Calculated properties

## TaMoNiAl (F-43m)
vdW-DF-C09 results
mean atomic volume: 14.5 Å³ per atom

## Ag2PbSiO4 (#82)
DFT (PBEsol) results
mean atomic volume: 14.2 Å³ per atom

## TiV3Mn4 (C2/m)
DFT (PBEsol) results
mean atomic volume: 11.7 Å³ per atom

## HgSe (#154), +2.4% strain applied along the [1-100] axis
PET-MAD-S 1.6 (machine-learned potential) results
mean atomic volume: 28.4 Å³ per atom
measured: unstrained HgSe (F-43m): volume = 28.07 Å³/atom (diffraction)

## CoPd7 (#225)
WC results
remark: doubtful: the cell isn't fully relaxed
mean atomic volume: 14.2 Å³ per atom

## SrAl2O4 (#4)
PET-OMat-S (machine-learned potential) results
mean atomic volume: 14.1 Å³ per atom
measured: volume = 13.71 Å³/atom (diffraction)

## LaZnHfAs3 (#11)
PET-MAD-S 1.6 (machine-learned potential) results
mean atomic volume: 23.0 Å³ per atom

## anticotunnite Li2S
PET-OMat-S (machine-learned potential) results
mean atomic volume: 14.4 Å³ per atom
measured: Li2S (Fm-3m): volume = 15.62 Å³/atom (diffraction)

## Zr4GaSnC2 (#187)
SevenNet-l3i5 (machine-learned potential) results
mean atomic volume: 17.7 Å³ per atom

## Pd5AuBi4 (#71)
DFT (PBEsol) results
mean atomic volume: 20.7 Å³ per atom

## CH4N2Se (#26)
rVV10 results
mean atomic volume: 11.7 Å³ per atom

## ZnGa2S4 (Fd-3m)
AM05 results
mean atomic volume: 18.4 Å³ per atom